First-principles data

Task: estimate the HSE06@PBE result for a 2D form of CdZnF4 (+1.2% uniaxial strain along a shortest lattice vector).
Answer: electron affinity 4.3 eV

Task: estimate the HSE06 result for a 2D form of As4Se3S3 (+2% uniaxial strain along a shortest lattice vector, other dimensions held).
Answer: theoretical VBM–CBM gap 2.9 eV

Q: What does r²SCAN give for Co7Pd3 (P3m1)?
A: The density of states N(E) averaged over approximately EF ± 0.2 eV is 0.670 states/eV per atom, the spin polarization ratio near the Fermi energy is -61.52 % and the maximum atom-resolved spin moment is 2.091 μB.

Task: estimate the PBE+D3(BJ) result for CdI2-type SnSe2 (-1.5% biaxial strain in the (0001) plane).
Answer: ε⊥ (normal to the (0001) plane) 1.606 %

Experimentally, Ga0.75Al0.25As (alloy, F-43m) has a band gap of 1.81 eV (film, 300 K, direct, reflectivity).
Q: What does PBEsol give for luzonite Ga3AlAs4?
A: The theoretical VBM–CBM gap is 0.7 eV.

Task: estimate the PET-OMat-S (machine-learned potential) result for Pb2ZrTiO6 (Amm2) (-1% uniaxial strain along [010]).
Answer: volume 14 Å^3/atom

Task: estimate the PBEsol result for In3As2Sb (I-4m2).
Answer: volume 30 Å^3/atom

Q: What does r²SCAN give for SnSi2 (I-4m2) (-1.6% biaxial strain in the (110) plane)?
A: The unit cell dimension a is 4.101 Å, the cell parameter along the c axis is 17.23 Å, the calculated density is 4.010 g/cc, the nearest-neighbor distance averaged over all atoms is 2.478 Å, the smallest first-neighbour distance of tin is 2.552 Å and the maximum distance from Sn to its first-shell neighbors is 2.561 Å.

Q: What does PBEsol+D3(BJ) give for KLiBi2O6 (R3)?
A: The ΔEf is -1.3 eV/atom.

Q: What does PBEsol+SOC give for hcp La (P63/mmc) (+0.8% biaxial strain in the (0001) plane) (remark: doubtful)?
A: The average Fermi velocity is 3.263 10⁵ m/s.

Q: What does LDA give for Na4CuO3 (Cc)?
A: The maximum atom-resolved spin moment is 0.451 μB.

Task: estimate the LDA result for cubic AlLaO3 (+3% uniaxial strain along [110]).
Answer: strain-induced change in total energy 10.12 meV/atom, stress along the uniaxial loading direction (positive for tension) 10.41 GPa and directional harmonic mean hole mass ⟨1/mh*⟩⁻¹ 0.866 m0

Q: What does PBE+U give for NiHfO3 (R-3) (spins ferromagnetic)?
A: The net spin moment is 0.4 μ_B/atom.

Task: estimate the LDA result for NaBiO2 (P63/mmc).
Answer: theoretical lowest direct band-gap energy E_dir 1.708 eV

Q: What does LDA give for Li2NaBi (Fm-3m)?
A: The lowest ω_opt(Γ) (< 0 if imaginary) is 132.2 cm⁻¹.

As measured, NaCrSe2 (R-3m) has a saturation moment per atom of 0.75 μB (single crystal, in a saturating field, 2 K, SQUID magnetometry).
Q: What does LDA give for NaCrSe2 (C2/m) (remark: not the ground state)?
A: The net spin moment is 0.0 μ_B/atom.